Simulation summary

Calculations on a (11-20)-oriented surface of wurtzite AlSb (P63mc, no. 186) (4.4 Å film) with HSE06@PBE yield a calculated band-gap energy of 2.1 eV. Experimentally, bulk AlSb (F-43m) has a band gap of 1.63 eV (300 K, bulk).
With r²SCAN+rVV10, we obtain for MnTi2B6 (R-3m, no. 166) a calculated band-gap energy of 0.0 eV.
Calculations on cubic spinel In2ZnO4 with HSEsol yield a calculated band-gap energy of 2.8 eV.
Calculations on a two-dimensional (2D) nanosheet of Ga10InAlTe10Se2 with hybrid DFT (HSE06) yield a calculated band-gap energy of 2.1 eV.
Calculations on a (10-10)-oriented surface of kagome FeGe (10.0 Å film) with DFT (PBE) yield a calculated band-gap energy of 0.0 eV. Experiment gives bulk FeGe (hexagonal kagome (CoSn type), P6/mmm) a band gap of 0 eV (metallic, no gap).
Calculations on PbZrSr2O6 (Fm-3m, no. 225) with HSE06@PBE yield a calculated band-gap energy of 4.4 eV.
Calculations on a (11-20)-oriented surface of ordered InAs0.5Sb0.5 (P3m1, no. 156) (9.1 Å film) with DFT (PBE) yield a calculated band-gap energy of 0.9 eV. Experiment gives InAs0.5Sb0.5 (alloy, zinc blende, F-43m) a band gap of 0.11 eV (film, 5 K, magneto-infrared transmission).
With HSE06@PBE, we obtain for GaAlO3 (R3c) a calculated band-gap energy of 5.3 eV. Measurements on GaAlO3 (alloy, R-3c) find a band gap of 6.45 eV (film, XPS energy-loss onset).
Calculations on a (100)-oriented surface of PbK2PCl (Cmmm, no. 65) (9.8 Å film) with DFT (r2SCAN) yield a calculated band-gap energy of 0.0 eV.
Calculations on a sheet of SnSiS2Se2 (Pm) (2 layers) with r²SCAN+D3(BJ) yield a calculated band-gap energy of 0.3 eV.
With DFT (r2SCAN), we obtain for a (010)-oriented surface of Al2CO (Ima2, no. 46) (7.8 Å film) a calculated band-gap energy of 0.9 eV.
Calculations on InSc2N3 (P-3m1, no. 164) with rev-vdW-DF2 yield a calculated band-gap energy of 1.0 eV.
Calculations on a (11-20)-oriented surface of SnGe4Si (P3m1, no. 156) (4.1 Å film, hydrogen-capped) with DFT (LDA) yield a calculated band-gap energy of 1.7 eV.
Calculations on a slab cut parallel to the (110) plane of BN (about 8 Å thick) with HSE06@PBE yield a calculated band-gap energy of 3.9 eV.
Calculations on TaHfTe4 (P2/m, no. 10) with optB88-vdW yield a calculated band-gap energy of 0.0 eV.
Calculations on a (101)-oriented surface of khatyrkite (CuAl2) (7.6 Å film) with WC yield a calculated band-gap energy of 0.0 eV. As measured, bulk CuAl2 (CuAl2 type, I4/mcm) has a band gap of 0 eV (a metal, no gap).
Calculations on a (11-20)-oriented surface of ordered ZnS0.75Te0.25 (P3m1, no. 156) (3.9 Å film) with RPBE yield a calculated band-gap energy of 3.3 eV.
Calculations on ordered BiSbS1.5Te1.5 (Cm, no. 8) with hybrid DFT (HSE06) yield a calculated band-gap energy of 0.3 eV.
With hybrid DFT (HSE06), we obtain for RuSe2 (Pnnm, no. 58) a calculated band-gap energy of 1.4 eV. Experimentally, RuSe2 (pyrite, Pa-3) has an optical gap of 1.0 eV (polycrystal).
With rev-vdW-DF2, we obtain for ordered MoSe0.5Te1.5 (Pmn21, no. 31) a calculated band-gap energy of 0.6 eV.
With HSE06+D3(BJ), we obtain for the (11-20) surface of HgZnSeTe (P3m1) (8.6 Å film) a calculated band-gap energy of 1.9 eV.
Calculations on InAl2N3 (Cm) with HSE06@PBE yield a calculated band-gap energy of 3.0 eV.
Calculations on the (110) surface of MgO (F-43m) (8.0 Å film) with DFT (PBE) yield a calculated band-gap energy of 2.9 eV. Experimentally, bulk MgO (Fm-3m) has a band gap of 7.7 eV (direct, optical).
Calculations on ordered SnPI0.5Br0.5 (Cm, no. 8) with DFT (PBEsol) yield a calculated band-gap energy of 0.4 eV.
Calculations on a (010)-oriented surface of Ta2HfV2C5 (Immm, no. 71) (8.8 Å film) with DFT (PBE) yield a calculated band-gap energy of 0.0 eV.
Calculations on a (110)-oriented surface of ordered Hf0.5Zr0.5O2 (I41/a, no. 88) (5.3 Å film) with HSE06@PBE yield a calculated band-gap energy of 4.7 eV.
Calculations on GaTl2La3Mg3 (P-6, no. 174) with DFT (PBE) yield a calculated band-gap energy of 0.0 eV.
With hybrid DFT (HSE06), we obtain for a (001)-oriented surface of rock-salt PbS (Fm-3m, no. 225) (14.6 Å film) a calculated band-gap energy of 1.1 eV. In experiments on bulk PbS (cubic, Fm-3m), the band gap is 0.41 eV (298 K).
Calculations on ordered Sn0.5Si0.5C (R3m, no. 160) with PBEsol+D3 yield a calculated band-gap energy of 0.8 eV.
Calculations on a slab cut parallel to the (010) plane of TiSi (about 8 Å thick, with Hf for the outermost Ti) with DFT (LDA) yield a calculated band-gap energy of 0.0 eV.
With HSE06@PBE, we obtain for Ca2NH (P-3m1, no. 164) a calculated band-gap energy of 2.8 eV.
Calculations on a (11-20)-oriented surface of PdCs2C2 (P-3m1, no. 164) (8.6 Å film) with hybrid DFT (HSE06) yield a calculated band-gap energy of 1.5 eV.